double perovskite Ba₂NiWO₆ | LAK | longitudinal speed of sound: 5.60 km/s | transverse speed of sound: 3.07 km/s | Debye temperature: 424 K
spinel Fe₂GeO₄ | r²SCAN0 | volume: 10.5 Å³ per atom [expt.: volume 10.63 Å³/atom (diffraction)]